Q: What does SevenNet-l3i5 (machine-learned potential) give for BaPd2Zn (R-3m) (remark: without LO-TO splitting)?
A: The highest zone-center phonon is 190 cm⁻¹.

Q: What does r²SCAN give for orthorhombic SnPbSSe (Pmm2) (remark: without LO-TO splitting)?
A: The highest zone-center phonon is 177 cm⁻¹.

Task: estimate the HSE06+D3 result for hexagonal Ga2TeS (P63mc) (P = 2 GPa) (remark: without LO-TO splitting).
Answer: highest zone-center phonon 327 cm⁻¹

Q: What does GGA-PBEsol give for tetragonal Nb4Al (I4/m) (remark: without LO-TO splitting)?
A: The highest zone-center phonon is 277 cm⁻¹.

Q: What does GGA-PBEsol give for orthorhombic ZnCd3Te3S (Pmm2) ([001] axis strained uniaxially by +1%) (remark: without LO-TO splitting)?
A: The highest zone-center phonon is 254 cm⁻¹.

Q: What does GGA-PBEsol give for rhombohedral SnBaK2I6 (R3) (remark: without LO-TO splitting)?
A: The highest zone-center phonon is 109 cm⁻¹.

Q: What does GGA-PBEsol give for tetragonal lithia (P42/mnm) ([100] axis strained uniaxially by +1.5%) (remark: without LO-TO splitting)?
A: The highest zone-center phonon is 695 cm⁻¹.
Experimentally, unstrained Li2O (antifluorite, Fm-3m) has a highest zone-centre phonon of 520 cm⁻¹ (powder, Raman spectroscopy).

Task: estimate the r²SCAN result for tetragonal GeSi4 (I-4m2) (remark: without LO-TO splitting).
Answer: highest zone-center phonon 503 cm⁻¹